Computed values

Task: estimate the r2SCAN meta-GGA result for a (332)-oriented surface of C16 NiZr2 (space group I4/mcm) (treated as non-magnetic).
Answer: WF 3.82 eV

Task: estimate the r2SCAN meta-GGA result for ZnAlON (space group Pmc21).
Answer: density 4.61 g cm⁻³, energy above the convex hull of competing phases -10 meV/atom and cohesion energy 4.87 eV per atom

Q: What does r2SCAN+rVV10 give for TbZrSb (space group I4/mmm)?
A: The elongation of the equilibrium morphology is 1, the equilibrium crystal shape (ECS) flatness is 1.27, the area fraction of the dominant facet family in the Wulff shape is 38.3 %, the surface energy weighted by Wulff facet area fractions is 1.36 J m-2, the 5 nm particle formation energy is -0.689 eV per atom and the sphericity (Wulff construction) is 0.93.

Q: What does HSE06 hybrid DFT give for Sr4ZrTi3O12 (space group Pmmm)?
A: The E_f is -3.29 eV per atom.

Task: estimate the HSE06+D3 result for BiSiTe3 (space group R-3).
Answer: calculated band gap 1.07 eV
Experimentally, it has a band gap of 0.25 eV (infrared absorption edge).

Q: What does r2SCAN meta-GGA give for the lithium yttrium nickel germanide LiYNi2Ge2 (space group P-3m1)?
A: The cell volume per atom is 15.5 A^3/atom.

Q: What does r2SCAN meta-GGA give for kesterite CuInS4Zn2?
A: The compression modulus is 76 GPa.

Task: estimate the r2SCAN meta-GGA result for a (110)-oriented surface of intermetallic Ho2Ir3Ga9 (space group Cmcm).
Answer: WF 4.58 eV

Q: What does r2SCAN+rVV10 give for DyPt2In (space group P63/mmc)?
A: The E_f is -1.09 eV per atom.

Q: What does band alignment (HSE06, as a correction to r2SCAN+rVV10) give for a (110)-oriented surface of Ag2S3SeSiZn (space group Cm) (remark: from the mean of two faces 0.6 eV apart; about 0.7 eV more on a face of like energy)?
A: The HSE06 driving force for water oxidation at pH 7 is 0.84 eV.

Task: estimate the r2SCAN meta-GGA result for a (20-21)-oriented surface of scandium silicide Sc3Si5 (space group P-62m).
Answer: WF 4.03 eV

Task: estimate the r2SCAN meta-GGA result for perovskite LaO3Y.
Answer: cell volume per atom 15.3 A^3/atom

Q: What does r2SCAN meta-GGA give for CuGa7O28Si8 (space group P1)?
A: The density is 4.22 g cm⁻³, the energy above the convex hull of competing phases is 55 meV/atom and the cohesion energy is 5.66 eV per atom.

Q: What does r2SCAN meta-GGA give for a (001)-oriented surface of Hg2SSe (space group P-4m2)?
A: The surface energy per unit area is 0.16 J m-2.

Q: What does HSE06 hybrid DFT give for LaNO2Ti (space group I212121)?
A: The calculated smallest direct band-gap energy E_g,dir is 2.35 eV, the density is 6.36 g cm⁻³ and the energy above the convex hull of competing phases is 22 meV/atom.

Q: What does r2SCAN meta-GGA give for Bi2GeS4 (space group R-3m)?
A: The conduction-band density of states effective mass is 0.39 m₀, the valence-band DOS effective mass is 0.61 m₀, the averaged hole mass from the r2SCAN meta-GGA is 0.40 m₀, the closest approach in energy of the next band to the lowest conduction band in the vicinity of the CBM is 0.76 eV, the smallest principal value of the conduction-band effective mass tensor is 0.19 m₀ and the maximum directional electron effective mass is 2.92 m₀.